Computed values

Measurements on TiCu3O4 (phase not stated) at ambient pressure find an optical gap of 2.15 eV (powder, Tauc plot with exponent 1/2, UV-Vis DRS Tauc plot). We ran LDA+U on the titanium copper oxide TiCu₃O₄ [P2/m] (at p = 4.5 GPa) and found that its calculated VBM–CBM gap is 0.86 eV. When YSc2N3 [Immm] is calculated with r²SCAN, the calculated minimum direct energy gap is 0.898 eV. We ran RPBE on Sr₂Ti₂Sb₂OF₂ [I4/mmm] ((001) biaxial strain, ε = +1.5%) and found that its D(E) averaged from about 0.2 eV below to about 0.2 eV above EF is 0.430 states/eV per atom, its strain energy is 3.902 meV atom⁻¹ and its half-trace of the in-plane stress tensor (compression negative) is 1.984 GPa. We ran PW91 on a sheet of WMoS4 and found that its calculated VBM–CBM gap is 1.71 eV. When Ba2CaIrO6 [Fm-3m] is calculated with GGA-PBEsol (remark: not the ground state), the magnetic moment is 0.21 μ_B/atom. We ran GGA-PBE on intermetallic MoFeAl₆ [C2/m] ((100) biaxial strain, ε = +2.4%) and found that its calculated VBM–CBM gap is 0.00 eV. In experiments on Cs2AgInBr6 (Fm-3m) at ambient pressure, the optical gap is 2.36 eV (powder, diffuse reflectance). We ran GGA-PBE on double perovskite cesium silver indium bromide (at p = 3 GPa) and found that its calculated VBM–CBM gap is 0.00 eV. We ran r²SCAN on WTiC2 [P-6m2] and found that its calculated VBM–CBM gap is 0.00 eV. We ran LDA on SrCoCO₂ [P4/mmm] (remark: doubtful: it includes the strain energy of another functional's geometry) and found that its heat of formation is -1.03 eV atom⁻¹. When NaPdPSe₄ [I4/mcm] (ε_biax = -1.5% in the (100) plane, all other strains zero) is calculated with GGA-PBEsol, the average electron effective mass is 0.35 mₑ. When the tantalum vanadium oxide Ta₃VO₁₀ [Pm] is calculated with LDA, the heat of formation is -2.87 eV atom⁻¹. We ran GGA-PBEsol on Ti₂N₂O [Cmc2₁] (ε = +2% along [100], all other strain components zero) and found that its average nearest-neighbor distance is 1.856 Å, its shortest bond length from Ti to its first coordination sphere is 1.826 Å and its maximum distance from Ti to its first-shell neighbors is 1.928 Å. We ran LDA on In6GaAs7 [R3m] and found that its calculated VBM–CBM gap is 0.00 eV. When the magnesium mercury sulfide MgHgS₂ [R3m] is calculated with GGA-PBE (remark: doubtful: it includes the strain energy of another functional's geometry), the heat of formation is -0.78 eV atom⁻¹. When the gallium aluminum antimonide Ga₇AlSb₈ [P3m1] is calculated with PET-OMAD-S (machine-learned potential) (remark: without LO-TO splitting), the top zone-centre optical mode is 314 1/cm. We ran GGA-PBEsol on NaMgAs [P4/nmm] (-1.5% uniaxial strain along [100]) (remark: doubtful) and found that its εs is 16.5. We ran r²SCAN on the sodium manganese indium telluride NaMn₂InTe₄ [I4̄2m] (+3% strain applied along the [110] axis) and found that its average electron effective mass is 0.73 mₑ. When calcium chloride (CaCl₂) [P4₂/mnm] (at p = 6 GPa) is calculated with GGA-PBEsol, the hole effective mass mh* harmonically averaged over directions is 1.804 mₑ. Experiment gives Pt3Pb (Pm-3m) a volume of 16.71 Å³/atom (diffraction). We ran CHGNet 0.3.0 (machine-learned potential) on Cu3Au-type Pt₃Pb and found that its volume per atom is 17.6 Å³ per atom. When CdSnSiGeO₇ [P1] (-1.2% strain applied along the [010] axis) is calculated with r²SCAN (remark: doubtful), the hole effective mass mh* harmonically averaged over directions is 2.170 mₑ. We ran LAK on SnReS4 [P-6m2] and found that its D(E) averaged from about 0.2 eV below to about 0.2 eV above EF is 0.320 states/eV per atom. When lithium oxide (Li₂O) [Pn3̄m] is calculated with optB88-vdW (remark: doubtful: the cell is unstable against strain in DFT), the c11 is 43.15 GPa, the c12 is 52.69 GPa and the c44 is 31.89 GPa. We ran GLLB-SC on a sheet of HfO2 (+1.2% biaxial strain in its plane) and found that its calculated VBM–CBM gap is 8.05 eV. When WMoS₂Se₂ [Pm] (ε_biax = +2% in the (001) plane, all other strains zero) is calculated with PBE+D3(BJ), the average electron effective mass is 0.71 mₑ.